First-principles data

According to GGA-PBEsol, In_Mg in SnMgPAs (I212121) (1-in-10 replacement) has a theoretical widest gap near the Fermi level of 0.701 eV and a theoretical gap between filled and empty levels of 0.000 eV. At the GW (G0W0 from HSE06) level, C_Ge in wurtzite-stannite CZGeS (Pmn21) (1-in-4 replacement) shows a theoretical widest gap near the Fermi level of 1.929 eV and a theoretical gap between filled and empty levels of 1.929 eV. Measurements on undoped Cu2ZnGeS4 (orthorhombic, Pmn21) find a band gap of 2.2 eV. At the mBEEF level, neutral F_i in RuAgKF6 (P312) (27-atom host supercell) shows a theoretical widest gap near the Fermi level of 1.730 eV and a theoretical gap between filled and empty levels of 0.032 eV. According to HISS+SOC, neutral V_Te (next to 1 Ca, 3 Pb and 2 Sr) in Pb2CaSrTe4 (P2/m) (32-atom host supercell) has a theoretical widest gap near the Fermi level of 0.960 eV and a theoretical gap between filled and empty levels of 0.960 eV. At the r2SCAN+D3(BJ)-ATM level, Rh_Sn in K2NiF4-type dibarium stannate (1-in-5 replacement) shows a theoretical widest gap near the Fermi level of 1.791 eV and a theoretical gap between filled and empty levels of 0.000 eV. At the LDA level, As_N (site 1 of 4) in TaBa2N3 (C2/c) (1-in-12 replacement) shows a theoretical widest gap near the Fermi level of 1.520 eV and a theoretical gap between filled and empty levels of 1.520 eV. According to mBEEF, Bi_Sn in SnCdTl2Cl6 (R3) (1-in-4 replacement) (remark: doubtful: a missing or small moment may come from starting with too little spin, or none) has a theoretical widest gap near the Fermi level of 2.279 eV and a theoretical gap between filled and empty levels of 0.000 eV. According to HSE, Mo_Sc in delafossite CuScO2 (R-3m) (1-in-7 replacement) has a theoretical widest gap near the Fermi level of 2.764 eV and a theoretical gap between filled and empty levels of 2.764 eV. Measurements on undoped CuScO2 (3-layer polytype, R-3m) find an optical gap of 3.88 eV (powder, UV-vis absorption spectra). According to HSE, neutral V_Ga (site 2 of 6) in Al2Ga6NP7 (Pm) (32-atom host supercell) (remark: doubtful) has a theoretical widest gap near the Fermi level of 0.943 eV. According to HSE, Al2PAs (Pca21) has a theoretical widest gap near the Fermi level of 1.348 eV and a theoretical gap between filled and empty levels of 1.348 eV. According to r²SCAN, neutral V_Zn in ZnCd3SeTe3 (Pm) (32-atom host supercell) has a theoretical widest gap near the Fermi level of 1.226 eV and a theoretical gap between filled and empty levels of 0.000 eV. According to HISS, N_O in lanthanum yttriate (LaYO3) (P-6m2) (1-in-18 replacement) has a theoretical widest gap near the Fermi level of 3.333 eV, a theoretical gap between filled and empty levels of 3.333 eV, a net spin moment of the cell of 1 μB and a largest spin moment on one atom of 0.781 μB. According to DD-PBE0, neutral V_S (site 1 of 2) in Zn3SSe2 (P3m1) (36-atom host supercell) has a theoretical widest gap near the Fermi level of 2.317 eV and a theoretical gap between filled and empty levels of 2.317 eV. At the HSE level, Bi_Sb (site 2 of 2) in In2PSb (P1) (1-in-9 replacement) shows a theoretical widest gap near the Fermi level of 0.440 eV and a theoretical gap between filled and empty levels of 0.440 eV. At the HSE level, Li_Ca in RuCa2H6 (Fm-3m) (1-in-8 replacement) (remark: doubtful: the run may have ended in a false, metastable or unconverged electronic or spin state) shows a theoretical widest gap near the Fermi level of 2.462 eV and a theoretical gap between filled and empty levels of 0.725 eV. At the r2SCAN+D3(BJ)-ATM level, Re substituting for Si (4-fold site) in BaSi4O9 (P-6c2) (1 in 8) (remark: doubtful) shows a theoretical widest gap near the Fermi level of 2.318 eV.